Computed values

crystal & symmetry & system & theory & remark & result & measured \\
\hline
Fe3Sn & P6_3/mmc, no. 194 & Mn incorporated on the Sn sublattice (Mn_Sn), 1 in 6 & PBEsol & - & a 5.306 Å; cell length c 4.246 Å; mean dopant-site bond length (CN = 12) 2.629 Å; per-atom volume change ΔV/V0 -1.865 % & - \\
CdS2Sn & P6_3mc, no. 186 & (11-20) face, 10.2 Å film & mBEEF & doubtful: it includes the strain energy of another functional's geometry & surface energy 0.13 J/m^2 & - \\
C2Sc3Y3 & C2, no. 5 & - & HSE06 & - & V/N 22.5 Å³/atom & - \\
FePt5 & P-62m, no. 189 & (10-10) face, 8.2 Å film & MEAM (force field) & - & surface energy 2.36 J/m^2 & - \\
Sc4IrAg3 & R-3m & neutral Sc vacancy (next to 5 Ag, 3 Ir and 6 Sc), 32-atom cell, from the pure elements & PET-OMat-S (machine-learned potential) & - & energy of formation 2.06 eV & - \\
As3GaIn2 & Pm, no. 6 & neutral In-on-Ga antisite defect (In_Ga) (site 1 of 2), 24-atom cell, from the pure elements & MACE-MPA-0 (machine-learned potential) & - & energy of formation 0.17 eV & - \\
C3Nb3Ti & R3m, no. 160 & (11-20) face, 4.6 Å film & r2SCAN & - & surface energy 3.16 J/m^2 & - \\
AsAuSr & I4_1md, no. 109 & - & PBEsol & - & E_form -0.88 eV atom⁻¹ & - \\
Mo4Nb3W4 & C2/m, no. 12 & (1 0 0) face, 14.3 Å film & r2SCAN & - & electron work function 4.32 eV & - \\
ordered HgS0.5Se0.25Te0.25 & I-42m, no. 121 & neutral S-site vacancy (V_S), 32-atom cell & vdW-DF2 & - & theoretical largest gap near EF 0.486 eV; theoretical E_LUMO − E_HOMO 0.486 eV & - \\
black orthorhombic CsI3Pb & - & - & TM & doubtful: it includes the strain energy of another functional's geometry & E_form -1.26 eV atom⁻¹ & formation enthalpy -538.9 kJ/mol, or -1.117 eV/atom (solution calorimetry in DMSO) \\
CuLaNiY & F-43m, no. 216 & (1 1 0) face, 4.9 Å film & optB88-vdW & - & electronic density of states near the Fermi level (within about 0.2 eV) 0.888 states/eV per atom & - \\
InGa3PAs3 & R3m & (11-20) surface, 6.1 Å film & SOGGA & - & electron affinity (EA) 4.72 eV & - \\
C40 CrSi2 & P6222 & Er substituting for Cr, 1 in 9 & v2-sregTM & doubtful & net spin magnetisation per cell 2.023 μ_B & - \\
Ir2La2Ni & Immm, no. 71 & - & MACE-MPA-0 (machine-learned potential) & - & lowest Γ-point phonon frequency excluding acoustic modes (imaginary reported as negative) 50.76 cm-1 & - \\
Hf2MgO5 & Cmcm, no. 63 & - & r2SCAN & - & V/N 13.1 Å³/atom & - \\
Sc5AuAl4 & P4/mmm & - & PBEsol & doubtful & electronic density of states near the Fermi level (within about 0.2 eV) 0.685 states/eV per atom & - \\
AlSi2Zr2 & Immm, no. 71 & - & PET-OMAD-S (machine-learned potential) & without LO-TO splitting & highest phonon wavenumber at q = 0 (without LO–TO splitting) 439 cm-1 & - \\
Bi3SbSc2Te9 & P1, no. 1 & neutral Te-on-Sc antisite defect (Te_Sc) (site 2 of 2), 30-atom cell & r2SCAN+D3(BJ) & - & average outward movement of the atoms coordinating the defect site 0.202 Å; maximum host-atom displacement 0.427 Å & - \\
ordered SrPtGa0.5Al0.5 & C2/c, no. 15 & neutral Ga-site vacancy (V_Ga), 24-atom cell & PBEsol & - & average outward movement of the atoms coordinating the defect site 0.096 Å; maximum host-atom displacement 0.197 Å & - \\
CoGeLi2S4 & Pc, no. 7 & Te incorporated on the S sublattice (Te_S) (site 1 of 4), 1 in 16 & optPBE-vdW & - & net spin magnetisation per cell 12 μ_B; largest local magnetic moment (spin contribution) 2.277 μ_B & - \\
F6OsZn & R-3, no. 148 & - & HSE06 & - & largest local magnetic moment (spin contribution) 1.700 μ_B & - \\
F6RuTl & R-3m, no. 166 & (11-20) face, 11.6 Å film & PBEsol & - & ionization potential (IP) 7.65 eV & - \\
Ta2WTe6 & C2/m & - & r2SCAN+D3(BJ) & - & mean interatomic distance between tellurium and its 3 nearest neighbouring atoms 2.789 Å & - \\